Simulation summary

CuPt (P4/mmm), 1 + 1 superlattice / RPBE (remark: doubtful) / average DOS within approximately ±0.4 eV of the Fermi level: 0.833 states/eV per atom
ZrTiBr2, 2D sheet / LDA / average DOS within approximately ±0.2 eV of the Fermi level: 0.604 states/eV per atom
MnP-type PdSi (Pnma) / r2SCAN / average volume per atom: 14.8 Å³ per atom [lab value: volume 14.51 Å³/atom (diffraction)]
HfSTe, 2D sheet, two layers, parallel, S over a hollow / PBE (remark: doubtful) / work function φ: 4.70 eV
LiTaNCl (P-6m2) / r²SCAN+rVV10 (remark: doubtful) / average DOS within approximately ±0.4 eV of the Fermi level: 0.372 states/eV per atom
InGaSSe, sheet, two layers, parallel, Se over In / r²SCAN+D3(BJ) / length of lattice vector a: 3.805 Å / avg. NN distance r_NN: 2.491 Å / thickness between the outermost atoms: 13.09 Å / spacing d between monolayer centers in the bilayer: 8.128 Å
ZnCdHg4S2Te4 (P3m1), 1 + 1 superlattice / PET-MAD-S 1.6 (machine-learned potential) / bulk elastic modulus: 44 GPa
InAlSb2 (R3m) / r²SCAN+D4 (remark: doubtful: it includes the strain energy of another functional's geometry) / formation enthalpy: -0.20 eV atom⁻¹
CsRbCa2Y2Te6 (Amm2), 1 + 1 superlattice / PBE / m_e*: 0.85 m₀
HfZrTi2N2 (P21), 2 + 2 superlattice / r2SCAN (remark: doubtful: it includes the strain energy of another functional's geometry) / formation enthalpy: -1.39 eV atom⁻¹
Cd2SSe (C2/m) / PBE / length of lattice vector a: 13.19 Å / lattice parameter b: 3.967 Å / c: 6.933 Å / volumetric mass density: 6.257 g/cm³ / avg. NN distance r_NN: 2.685 Å / lattice parameter β (conventional cell): 100.6 deg
TaRuRhCo (Pmmm) / PBEsol / average DOS within approximately ±0.4 eV of the Fermi level: 0.905 states/eV per atom
Co3Ag (P63/mmc) / PBE / average volume per atom: 12.7 Å³ per atom
Nb2TiCN2 (Pm) / r2SCAN / average volume per atom: 11.3 Å³ per atom
MoS2, 2D sheet / HSE06 / ionization potential: 6.37 eV
NaLiBi2Te4 (Pmma), 2 + 2 superlattice / AM05 (remark: doubtful: differences from other cells or methods may come from unequal k-meshes, smearings or other settings) / formation enthalpy: -0.47 eV atom⁻¹